Calculated properties

| crystal | space group | method | energy of formation [eV per atom] | measured |
|---|---|---|---|---|
| FeTiO3 (iron(II) titanate) | Cc | r²SCAN+U+rVV10 | -2.58 | FeTiO3 (ilmenite, R-3): formation enthalpy -1231.9 kJ/mol (298 K, internally consistent dataset, optimised value) |
| orthoferrite SmFeO3 | Pnma | r2SCAN | -2.79 | formation enthalpy -1367 kJ/mol (compiled experimental thermochemistry) |